Crystal; Symmetry; Case; Functional; Remark; Result; experimental value
CuGaSe₂–20% CuGaS₂ solid solution with 10^20.7 cm⁻³ Zn doping, grown at 950 °C (Cu share 1, anion share 1); -; -; VASP (PBEsol with hybrid band edges); in holes, at the solubility limit; base-10 logarithm of the doping limit per cm³ 18.16; -
tantalum-doped MoS₂ with a dopant concentration of 10^18.5 cm⁻³, annealed at 675 °C after growth at 1000 °C, an anion share of 0.8 and a hydrogen partial pressure of 10^−4 bar; -; -; our DFT code (r2SCAN); hydrogen from H2 or its compound with the anion, whichever gives it the lower chemical potential; "log10 of the hole concentration in cm⁻³ 18.02; log₁₀ solid solubility (cm⁻³) 20.81; chemical potential excess over saturation -1.17 eV"; -
chalcopyrite CdGeP₂; -; -; r2SCAN+rVV10; -; magnetization M 0.00 μ_B/atom; -
Sr₂H₃Br; P3̄m1; -; r²SCAN; -; "D_calc 3.95 g/cm3; formation energy ΔEcp relative to the most competing phases 5 meV atom⁻¹; cohesive energy (E_coh) 3.12 eV per atom"; -
Th₃ZrS₄; Cmmm; -; r²SCAN; -; calculated E_gap 0.00 eV; -
ordered TlI₀.₅Cl₀.₅; P4/mmm; -; r2SCAN+rVV10; -; magnetization M 0.00 μ_B/atom; -
NbReO₆; P2₁; -; r2SCAN+rVV10; -; magnetization M 0.00 μ_B/atom; -
GaAs grown at 550 °C (anion share 0.42) with Hg at a doping level of 10^20.1 cm⁻³; -; -; VASP (PBEsol); -; "log10 of the hole concentration in cm⁻³ 20.10; chemical potential excess over saturation 0.824 eV"; -
K₂CdSiO₄; I4̄; -; DD-r2SCANH with spin-orbit coupling; -; DD-r2SCANH minimum direct gap minus fundamental gap 0.44 eV; -
AlAsO4; I41md; -; HSE06; -; calculated E_gap 2.94 eV; -
ATS-type SiO2 with 0 S bridges; -; -; our DFT code (PBE-D4); -; "εs 3.16; binding energy Eb of adsorbed H₂O 28.3 kJ mol⁻¹; D_calc 1.69 g/cm3"; -
SrTiO₃; R3c; -; HSE06; -; calculated E_gap 3.58 eV; SrTiO3 (Pm-3m): band gap = 3.2 eV (powder, photoelectrochemical photocurrent spectrum)
La₂ZnO₄; I4/mmm; -; r²SCAN; -; "D_calc 6.60 g/cm3; formation energy ΔEcp relative to the most competing phases 68 meV atom⁻¹; cohesive energy (E_coh) 5.98 eV per atom"; -
Li₂Ca₂O₃; R3̄m; -; r²SCAN; -; r2SCAN-calculated ε_inf 3.26; -
CuZnP; Pnma; -; r²SCAN; -; magnetization M 0.00 μ_B/atom; -
NaSr₈N₄I₅; P3̄m1; -; r²SCAN; -; magnetization M 0.00 μ_B/atom; -
ThAu₂Hg; Cmcm; -; r²SCAN; -; magnetization M 0.00 μ_B/atom; -
Na3BaLaO4; P21/m; -; r²SCAN; -; E_form -2.32 eV per atom; -
YbCo₂Ge₂(001); I4/mmm; alternative termination, non-spin-polarized; r²SCAN; -; WF 2.30 eV; -
Li2TiMoO6; Pnn2; -; r2SCAN+rVV10; -; mean atomic volume 10.2 Å3/atom; -
Si: silicon with 2 O and 1 Si added, structure 73e08c; -; -; our DFT code (PBEsol); -; energy relative to the starting structure -0.14 eV; -
CuS₂(101); Pnnm; -; r²SCAN; -; γ_surf 0.29 J/m²; -
YTaC₂; Pmmn; -; r²SCAN; -; "D_calc 8.26 g/cm3; cohesive energy (E_coh) 7.33 eV per atom; density of states at the Fermi level 0.072 per eV per atom"; -
Pb₂LaO₃I; P4/nmm; -; HSE06+D3; -; magnetization M 0.00 μ_B/atom; -